DFT results

formula & symmetry & system & expt. & theory & remark & result \\
\hline
tetragonal LaYCu₂Sb₄ & No. 99 & - & - & DFT (PBEsol) & - & density of states within about 0.2 eV of the Fermi level 0.309 states/eV per atom \\
tetragonal Sr₂ZrTiO₆ & No. 87 & - & - & r2SCAN meta-GGA & - & calculated smallest direct gap 3.126 eV \\
Y3Sc4InN8 & Pm & at 3 GPa & - & DFT (PBE) & - & lattice constant a 5.746 Å; lattice constant b 3.306 Å; lattice constant c 10.90 Å; density 5.482 g/cm³; mean distance to the nearest neighbour 2.279 Å; shortest distance from Sc to its first shell of neighbours 2.214 Å \\
β-Si₃N₄ & - & external pressure of 5 GPa & Si3N4 (beta, P63/m) at ambient pressure: highest zone-centre phonon 1045 cm⁻¹ (ceramic, 300 K, micro-Raman) & r2SCAN meta-GGA & without LO-TO splitting & top optical phonon 1092 cm-1 \\
tetragonal CuBeP & No. 129 & - & - & DFT (PBE) & - & volume 12.2 Å³/atom \\
tetragonal NaOH & No. 129 & - & - & HSE06 hybrid DFT & - & calculated smallest direct gap 4.547 eV \\
rhombohedral K₅AuCS & No. 160 & - & - & DFT (PBE) & - & density of states within about 0.2 eV of the Fermi level 0.849 states/eV per atom \\
Pr2V2O7 & Fd-3m & - & - & PET-OMat-S (machine-learned potential) & - & volume 12.8 Å³/atom \\